{"compound": "triclinic O16 Pt3 S4 Zr1", "space_group": "P1, no. 1", "method": "r2SCAN meta-GGA", "computed bandgap [eV]": 1.11}
{"compound": "ScCuSn", "space_group": "P63mc", "method": "r2SCAN meta-GGA", "computed bandgap [eV]": 0.00}
{"compound": "orthorhombic Br1 Hg2 In1", "space_group": "Cmcm, no. 63", "method": "HSE06 hybrid DFT", "computed bandgap [eV]": 0.00}
{"compound": "cubic ordered Ba₀.₁₂₅Ca₀.₈₇₅F₂", "space_group": "Fm3̄m, no. 225", "method": "PBE0", "computed bandgap [eV]": 9.79}
{"compound": "monoclinic La11 Lu1 O48 Y12", "space_group": "Cm, no. 8", "method": "HSE06 hybrid DFT", "computed bandgap [eV]": 5.44}
{"compound": "monoclinic As4 Li5", "space_group": "C2/m, no. 12", "method": "r2SCAN meta-GGA", "computed bandgap [eV]": 0.00}
{"compound": "orthorhombic F6 N1 O2 Sb1", "space_group": "Cmmm, no. 65", "method": "HSE06 hybrid DFT", "computed bandgap [eV]": 5.76}
{"compound": "triclinic Ag8 Mn1 S8 Sb7", "space_group": "P1, no. 1", "method": "HSE06 hybrid DFT", "computed bandgap [eV]": 0.09}
{"compound": "Ag7Cd4InGe4S16", "space_group": "P1", "method": "r2SCAN meta-GGA", "computed bandgap [eV]": 0.94}
{"compound": "chalcopyrite LiGaTe₂", "method": "HSE06 hybrid DFT", "computed bandgap [eV]": 2.50, "measured": "band gap 2.31 eV (chalcopyrite)"}
{"compound": "double perovskite Ba₂MgTeO₆", "method": "HSE06 hybrid DFT", "computed bandgap [eV]": 4.10}
{"compound": "SrLaCuS3", "space_group": "Pnma", "method": "DD-RSH-CAM with spin-orbit coupling", "computed bandgap [eV]": 2.38, "measured": "SrLaCuS3 (alloy, Pnma): band gap 1.86 eV (diffuse reflectance)"}
{"compound": "orthorhombic Bi1 Cu1 La2 S5", "space_group": "Pnma, no. 62", "method": "HSE06 hybrid DFT", "computed bandgap [eV]": 1.70}
{"compound": "monoclinic C2 Gd1 K1 O6", "space_group": "C2/c, no. 15", "method": "HSE06 hybrid DFT", "computed bandgap [eV]": 6.15}
{"compound": "Mg15BeSn16O48", "space_group": "R3", "method": "r2SCANh", "computed bandgap [eV]": 4.28}
{"compound": "orthorhombic Ba3 O1", "space_group": "Cmme, no. 67", "method": "DFT-LDA", "computed bandgap [eV]": 0.00}
{"compound": "hexagonal Ca1 P1", "space_group": "P6̄2m, no. 189", "method": "HSE06+D3", "computed bandgap [eV]": 1.02}
{"compound": "TiSnO4", "space_group": "P-421m", "method": "an optimally tuned hybrid with spin-orbit coupling", "computed bandgap [eV]": 3.90}
{"compound": "monoclinic S5 Sb1 Sc6", "space_group": "C2/m, no. 12", "method": "r2SCAN+rVV10", "computed bandgap [eV]": 0.00}
{"compound": "rhombohedral Ga3 S6 Y1", "space_group": "R3̄, no. 148", "method": "HSE06 hybrid DFT", "computed bandgap [eV]": 2.23}
{"compound": "orthorhombic Bi1 Mg2 O6 P1", "space_group": "Cmcm, no. 63", "method": "r2SCAN+rVV10", "computed bandgap [eV]": 4.28}
{"compound": "triclinic C12 Hf48 O12 S1", "space_group": "P1, no. 1", "system": "spin-paired calculation", "method": "r2SCAN meta-GGA", "computed bandgap [eV]": 0.00}
{"compound": "rhombohedral Bi15 Ga1 La16 O48", "space_group": "R3, no. 146", "method": "B3LYP", "computed bandgap [eV]": 4.06}
{"compound": "tetragonal Cu2 Mg1 S4 Si1", "space_group": "I4̄2m, no. 121", "method": "r2SCAN meta-GGA", "computed bandgap [eV]": 2.12, "measured": "Cu2 Mg1 S4 Si1 (Pmn21): band gap 3.2 eV (powder, UV/Vis/NIR diffuse reflectance)"}